Simulation summary

Within r²SCAN, Ag₄SrBaGe₂Si₂ (space group Amm2) (under biaxial strain of +3% in the (001) plane) is found to have a volume of 22.4 Å³/atom.

Within r²SCAN, CdBa₃O₄ (space group Cmmm) is found to have a volume of 19.5 Å³/atom.

In₃Rh₂Zr₃ (space group P6̄2m) was studied in PET-OMAD-S (machine-learned potential), where its lowest optical phonon at the zone centre (negative if imaginary) equals 88.25 cm⁻¹.

Within r²SCAN, wurtzite-stannite Cu₂MgSiSe₄ is found to have a lattice constant a of 7.955 Å, a lattice constant b of 6.782 Å, a lattice constant c of 6.514 Å, a density of 4.681 g/cm³, a mean distance to the nearest neighbour of 2.357 Å and a shortest distance from Si to its first shell of neighbours of 2.295 Å. Experiment gives it a = 7.953, b = 6.797, c = 6.507 Å (single crystal, 293 K, single-crystal X-ray diffraction, on the paper's own axes) and a density of 4.676 g/cm³ (orthorhombic, single crystal, calculated from X-ray cell).

Co₉TiTa₂ (space group P3̄m1) (under biaxial strain of +3% in the (0001) plane) was studied in PET-MAD-S 1.6 (machine-learned potential) (remark: without LO-TO splitting), where its top optical phonon equals 277 cm-1.

In₂Lu₂S (space group R3̄m) (lattice fixed to that of Sc₂In₂S) was studied in r²SCAN (remark: without LO-TO splitting), where its top optical phonon equals 349 cm-1.

SnNi₂Ta₂ (space group Cmmm) was studied in GGA-PBEsol (remark: without LO-TO splitting), where its top optical phonon equals 303 cm-1.

Within r2SCAN+rVV10, Ge₆SeS₅ (space group Cm) is found to have a density of 4.310 g/cm³, a mean distance to the nearest neighbour of 2.428 Å, a lattice constant a of 6.290 Å, a lattice constant b of 10.90 Å, a lattice constant c of 7.874 Å and a β of the conventional cell of 105.5 °.